When NH4In4I5 (P-4) is calculated with DFT (r2SCAN), the compression modulus is 12 GPa.
We ran DFT (r2SCAN) on Ag$_{3}$BiCu$_{3}$O$_{8}$ (No. 12) and found that its magnetization M is 0.06 μB/atom.
We ran DFT (r2SCAN) on Pt$_{2}$AuAl (No. 129) and found that its compression modulus is 198 GPa.
We ran DFT (r2SCAN) on the (0001) face of Lu$_{5}$Si$_{3}$C (No. 193) (same facet, different termination) and found that its γ$_{surf}$ is 1.49 J m-2.
We ran r2SCAN+rVV10 on SrAgCuGeS$_{4}$ (No. 82) and found that its crystallographic density D$_{x}$ is 4.56 g cm⁻³, its formation energy with respect to competing phases is 15 meV atom⁻¹ and its cohesion energy is 4.11 eV per atom.
We ran r2SCAN+U on Mg35Mn4GeO40 (Cm) and found that its site magnetic moment (max.) is 4.21 Bohr magnetons and its E(lowest non-FM order) − E(FM) is -49 meV per magnetic atom.
When TaNi$_{2}$Te$_{2}$ (No. 62) is calculated with DFT (r2SCAN), the crystallographic density D$_{x}$ is 8.84 g cm⁻³, the formation energy with respect to competing phases is 12 meV atom⁻¹, the cohesion energy is 4.75 eV per atom and the electronic DOS g(E$_{F}$) is 0.48 per eV per atom.
When Pt$_{2}$AgAu$_{3}$ (No. 63) is calculated with r2SCAN+D4, the volume is 16.8 Å^3/atom.
We ran hybrid DFT (HSE06) on 2H-VSe$_{2}$ (No. 194) and found that its computed smallest direct band-gap energy E$_{g}$,dir is 0.94 eV.
When Ga$_{5}$Cr$_{3}$O$_{12}$ (No. 11) is calculated with r2SCAN+U, the enthalpy of formation is -2.25 eV per atom.
We ran r2SCAN+rVV10 with the RPA's correction on Sr2IrAl (R3m) and found that its average E$_{f}$ of a set of vacancies after RPA correction is 1.48 eV.
When Pb$_{2}$TiO$_{2}$F$_{4}$ (No. 41) is calculated with hybrid DFT (HSE06), the computed smallest direct band-gap energy E$_{g}$,dir is 4.23 eV and the computed band-gap energy (incl. SOC) is 4.09 eV.
We ran r2SCAN+rVV10 on Ta$_{13}$W$_{6}$Tl (No. 129) and found that its volume is 17.6 Å^3/atom.
We ran r2SCAN+rVV10, against HSE06's band edges on a $\mathrm{Zn_{Tm}}$ center in TmMg$_{2}$SbN$_{4}$ (No. 13) (remark: with a trapped carrier that spread in a larger cell; 4f levels left out) and found that its E$_{A}$ − E$_{V}$ for Zn is 0.22 eV and its ionization energy of the deepest defect level, measured from the nearer band edge is 0.22 eV.
When Co9Ge (P21/m) is calculated with DFT (r2SCAN), the crystallographic density D$_{x}$ is 9.13 g cm⁻³, the formation energy with respect to competing phases is 74 meV atom⁻¹, the cohesion energy is 4.59 eV per atom and the electronic DOS g(E$_{F}$) is 0.78 per eV per atom.
When NiHfF$_{7}$ (No. 4) is calculated with r2SCAN+rVV10, the shear modulus is 54 GPa and the Young modulus is 128 GPa.
We ran hybrid DFT (HSE06) on GdSiBO$_{5}$ (No. 14) and found that its computed smallest direct band-gap energy E$_{g}$,dir is 7.24 eV.
When the (110) surface of RhSiP (Pmn21) is calculated with DFT (r2SCAN), the work function is 4.97 eV.
We ran r2SCAN+rVV10 on K$_{2}$TaSe$_{2}$ (No. 194) and found that its enthalpy of formation is -0.79 eV per atom.
When BaLa$_{9}$Al$_{2}$N$_{8}$ (No. 129) is calculated with DFT (r2SCAN), the volume is 21.3 Å^3/atom.
We ran DFT (r2SCAN) on the (10-1) surface of PdAlF6 (P-1) and found that its γ$_{surf}$ is 0.63 J m-2.
When Al$_{7}$O$_{9}$N (No. 12) is calculated with hybrid DFT (HSE06), the computed smallest direct band-gap energy E$_{g}$,dir is 4.46 eV.
When La$_{2}$MgNiO$_{6}$ (No. 148) is calculated with r2SCAN+U, the volume is 11.4 Å^3/atom.
We ran r2SCAN+rVV10 on LiCaYMg$_{3}$N$_{4}$ (No. 1) and found that its crystallographic density D$_{x}$ is 3.52 g cm⁻³ and its cohesion energy is 4.40 eV per atom.
We ran hybrid DFT (HSE06) on LaBiOS2 (P21/m) and found that its computed smallest direct band-gap energy E$_{g}$,dir is 1.28 eV and its computed band-gap energy (incl. SOC) is 0.82 eV. Experimentally, LaBiOS2 (P4/nmm) has an optical gap of 1.0 eV (from a Tauc plot that assumes a direct transition, at an unstated temperature, by diffuse reflectance, on a powder).
We ran DFT (r2SCAN) on NaHf$_{4}$B$_{6}$Bi$_{2}$ (No. 164) and found that its crystallographic density D$_{x}$ is 10.57 g cm⁻³, its formation energy with respect to competing phases is 108 meV atom⁻¹, its cohesion energy is 5.98 eV per atom and its electronic DOS g(E$_{F}$) is 0.25 per eV per atom.
When HfSi$_{8}$N$_{12}$ (No. 11) is calculated with DFT (r2SCAN), the computed electronic band gap is 2.29 eV.
We ran DFT (r2SCAN) on K5Mo4SbO16 (P1) (no spin) and found that its volume is 19.4 Å^3/atom.
When LiAlSn$_{2}$(BO$_{3}$)$_{4}$ (No. 148) is calculated with DFT (r2SCAN), the compression modulus is 129 GPa.
When Sc$_{2}$Nb$_{3}$Si$_{4}$ (No. 62) is calculated with DFT (r2SCAN), the average formation energy E$_{f}$ for a vacancy set is 2.82 eV.
When Zn$_{26}$SnTe$_{27}$ (No. 216) is calculated with r2SCAN+rVV10, the volume is 28.6 Å^3/atom.
We ran hybrid DFT (HSE06) on CuSbF6 (Fm-3m) and found that its computed smallest direct band-gap energy E$_{g}$,dir is 0.48 eV.